DFT results

According to DFT (PBEsol), NbTaAl in Imma has a volume per atom of 17 Å³ per atom.
At the PET-OMat-S (machine-learned potential) level, Ta1 Ti1 in #74 shows a volume per atom of 18 Å³ per atom.
At the HSE06+D3(BJ) level, Mo1 Nb1 S6 W1 in #8 shows a volume per atom of 17 Å³ per atom.
At the DFT (r2SCAN) level, AgInTe2 in I-42d (at 1 GPa) shows a volume per atom of 33 Å³ per atom. Experiment gives AgInTe2 (I-42d) at ambient pressure a volume of 33.02 Å³/atom (diffraction).